Simulation summary

When K4Nb2S11 (potassium niobium sulfide) (Pca2_1, #29) is calculated with revPBE+D3, the formation energy per atom is -0.96 eV per atom.
We ran rev-vdW-DF2 on α-sodium iridate and found that its formation energy per atom is -1.32 eV per atom.
As measured, AgCl (Fm-3m) has a formation enthalpy of -127.1 kJ/mol, or -0.6587 eV/atom (298 K). When chlorargyrite (silver chloride) is calculated with BLYP, the formation energy per atom is -0.52 eV per atom.
In experiments on ZnS (F-43m), the formation enthalpy is -206.1 kJ/mol. When zinc-blende ZnS (F-43m) is calculated with PET-OMATPES (a learned potential that was trained on r2SCAN), at its own relaxed structure and not DFT's, the formation energy per atom is -0.98 eV per atom.
We ran HSE06 on ScAg2 (I4/mmm) and found that its formation energy per atom is -0.29 eV per atom.
As measured, PtGe (Pnma) has a formation enthalpy of -90.79 kJ/mol (direct synthesis calorimetry). When orthorhombic platinum monogermanide is calculated with MS2, the formation energy per atom is -0.51 eV per atom.
In the lab, HfCo2 (Fd-3m) shows a formation enthalpy of -118 kJ/mol, or -0.408 eV per atom (by direct synthesis calorimetry). We ran revTPSS on C15 HfCo2 (Fd-3m, #227) and found that its formation energy per atom is -0.37 eV per atom.
Experiment gives TlCl (Pm-3m) a formation enthalpy of -205.2 kJ/mol, or -1.063 eV/atom (298 K). When TlCl (Pm-3m) is calculated with rVV10, the formation energy per atom is -1.16 eV per atom.
We ran MS2 on Ba3Zr2S7 (P42/mnm) and found that its formation energy per atom is -2.08 eV per atom.
In experiments on MnSO4 (Cmcm), the formation enthalpy is -1064 kJ/mol (298 K). When manganese(II) sulfate (Cmcm, #63) is calculated with MS2, the formation energy per atom is -1.52 eV per atom.
We ran r2SCAN on Cs2PdSe8 (cesium palladium selenide) (I4_1/acd, #142) and found that its formation energy per atom is -0.59 eV per atom.
When Sc5Ge3 (P63/mcm) is calculated with r2SCAN+D3, the formation energy per atom is -0.95 eV per atom.
Measurements on CoCr2O4 (Fd-3m) find a formation enthalpy of -342.1 kcal/mol (298 K). We ran MS2 on spinel cobalt chromite and found that its formation energy per atom is -2.05 eV per atom.
When Ge2 Na2 S6 Zn1 (Cc, #9) is calculated with r2SCANh, the formation energy per atom is -0.87 eV per atom.
In the lab, OsS2 (Pa-3) shows a formation enthalpy of -146 kJ/mol (298 K). When pyrite-type OsS2 (Pa-3) is calculated with PBEsol, the formation energy per atom is -0.51 eV per atom.
When Ru2MnGe (ruthenium manganese germanide) (Fm-3m, #225) is calculated with LAK, the formation energy per atom is -0.37 eV per atom.
Experimentally, FeCr2S4 (Fd-3m) has a formation enthalpy of -566.8 kJ/mol (daubreelite, 298.15 K). When spinel iron chromium sulfide (Fd-3m, #227) is calculated with rVV10, the formation energy per atom is -0.67 eV per atom.
Experiment gives FeSi (P213) a formation enthalpy of -80.39 kJ/mol (298 K, calorimetry by Körber and Oelsen). When B20 iron monosilicide is calculated with rVV10, the formation energy per atom is -0.41 eV per atom.
When Ag2 Nb1 P2 S8 (Pnma, #62) is calculated with HSEsol, the formation energy per atom is -0.50 eV per atom.
In experiments on BP (F-43m), the formation enthalpy is -115.5 kJ/mol (298 K, fluorine combustion calorimetry). We ran PBE0 on zincblende boron phosphide (F-43m, #216) and found that its formation energy per atom is -0.49 eV per atom.
Experimentally, NiSe2 (Pa-3) has a formation enthalpy of -108.78 kJ/mol. When pyrite-type nickel diselenide is calculated with PET-OMATPES (a learned potential that was trained on r2SCAN), at its own relaxed structure and not DFT's, the formation energy per atom is -0.29 eV per atom.
We ran r2SCAN, corrected for spin-orbit coupling on PtTe (platinum telluride) (R-3m, #166) and found that its formation energy per atom is -0.35 eV per atom.
We ran BLYP on Ba3NiTa2O9 (P-3m1) and found that its formation energy per atom is -2.83 eV per atom.
Experiment gives MgTe (P63mc) a formation enthalpy of -208 kJ/mol, or -1.08 eV/atom (powder, tabulated experimental enthalpy). When wurtzite MgTe (P63mc) is calculated with revPBE+D3, the formation energy per atom is -0.76 eV per atom.